{"compound": "B19 MoPt", "system": "on the r2SCAN structure", "method": "RPA", "atomisation energy per atom [eV per atom]": 6.35}
{"compound": "lithium niobium oxide (LiNb3O8)", "space_group": "P2_1/c, monoclinic", "measured": "a = 7.456 Å (powder X-ray diffraction, on the paper's own axes)", "method": "PBE+D3", "unit-cell parameter a [Å]": 7.497, "cell length b [Å]": 5.024, "cell parameter along the c axis [Å]": 15.317, "unit-cell angle β [°]": 107.23}
{"compound": "calcium zinc nitride (CaZn2N2)", "space_group": "P-3m1, trigonal", "measured": "band gap 1.98 eV (trigonal, isostructural to CaMg2N2, ceramic, 10 K, photoluminescence)", "method": "hybrid DFT (HSE06)", "theoretical smallest valence-to-conduction band separation at the same k-point [eV]": 1.87}
{"compound": "Bi2Hg3S2Cl8", "space_group": "C2/m, monoclinic", "method": "r2SCANh", "formation energy from the elements [eV per atom]": -0.89}
{"compound": "Fe2SiO4 olivine", "measured": "ordered moment 3.83 μB (fayalite, for Fe, 35 K, M2 site, neutron diffraction)", "method": "r2SCAN+U", "μ_spin(Fe) [Bohr magnetons]": 3.49}
{"compound": "Heusler Mn2VGa", "space_group": "Fm-3m, cubic", "measured": "a = 5.914 Å (polycrystal, powder XRD)", "method": "PBE+D3", "unit-cell parameter a [Å]": 5.753}
{"compound": "fluorite-type AuGa2", "measured": "volume 18.57 Å³/atom (diffraction)", "method": "optB86b-vdW", "cell volume per atom [Å³/atom]": 19.5}
{"compound": "iridium sulfide (Ir2S3)", "space_group": "Pbcn, orthorhombic", "measured": "formation enthalpy -234 kJ/mol, or -0.485 eV/atom", "method": "LAK", "formation energy from the elements [eV per atom]": -0.49}
{"compound": "ilmenite FeTiO3", "measured": "volume 10.53 Å³/atom (diffraction)", "method": "MS2", "cell volume per atom [Å³/atom]": 9.5}
{"compound": "L21 Fe2MnSi", "measured": "ordered moment 2.3 μB (L2_1 full Heusler, for Mn, neutron diffraction)", "method": "LAK", "μ_spin(Fe) [Bohr magnetons]": 3.03, "μ_spin(Mn) [Bohr magnetons]": 3.47}
{"compound": "lanthanum boride (LaB6)", "space_group": "Pm-3m, cubic", "measured": "bulk modulus 170 GPa (200 K, from elastic constants)", "method": "SCAN", "B0 [GPa]": 182}
{"compound": "EuCdGeS4", "space_group": "Ama2, orthorhombic", "method": "rev-vdW-DF2", "unit-cell parameter a [Å]": 10.126, "cell length b [Å]": 10.033, "cell parameter along the c axis [Å]": 6.467}
{"compound": "B2 CsBr", "measured": "zone-centre TO phonon 76 cm⁻¹ (CsCl structure, 80 K, inelastic neutron scattering)", "method": "DFT-PBEsol", "long-wavelength transverse optical (TO) phonon frequency [cm⁻¹]": 68.7}
{"compound": "columbite NiNb2O6", "measured": "a = 14.022, b = 5.675, c = 5.015 Å (diffraction, on the paper's own axes)", "method": "DFT (r2SCAN)", "unit-cell parameter a [Å]": 14.033, "cell length b [Å]": 5.685}
{"compound": "catangasite (Ca3Ga3TaSi2O14)", "method": "r2SCAN0", "theoretical electronic band gap [eV]": 7.17}
{"compound": "monoclinic CuF2", "space_group": "P2_1/c, monoclinic", "method": "optB88-vdW", "theoretical electronic band gap [eV]": 0.58}
{"compound": "stannite-type Cu2CoSnS4", "method": "DFT-PBE", "theoretical electronic band gap [eV]": 0.12}
{"compound": "Cd4P2I3", "space_group": "Pbca", "method": "r2SCAN+D4", "formation energy from the elements [eV per atom]": -0.46}
{"compound": "L12 FePd3", "space_group": "Pm-3m, cubic", "measured": "a = 3.854 Å (ordered AuCu3 type, 296 K, X-ray powder diffraction)", "method": "r2SCAN+D3", "unit-cell parameter a [Å]": 3.840}
{"compound": "A15 Zr3Au", "measured": "volume 20.64 Å³/atom (diffraction)", "method": "PET-MAD (a learned potential that was trained on r2SCAN), at its own relaxed structure and not DFT's", "cell volume per atom [Å³/atom]": 21.0}
{"compound": "thallium telluride (Tl2Te3)", "space_group": "Cc, monoclinic", "system": "on the r2SCAN+rVV10 structure", "measured": "Tl2Te3 (C2/c): band gap 0.7 eV (single crystal, conductivity and Hall effect)", "method": "CAM-B3LYP", "theoretical smallest valence-to-conduction band separation at the same k-point [eV]": 3.39}
{"compound": "GdFeO3", "space_group": "Pnma", "measured": "volume 11.50 Å³/atom (diffraction)", "method": "rVV10", "cell volume per atom [Å³/atom]": 11.8}
{"compound": "MnWO4", "space_group": "P2/c", "measured": "static permittivity 16.5 (298 K, eps33 component, 5-500 kHz)", "method": "r2SCAN+D4, with HSE06's ε∞", "low-frequency dielectric constant": 15.2}
{"compound": "Ag3PO4", "space_group": "P-43n, cubic", "method": "SCAN", "theoretical electronic band gap [eV]": 0.52}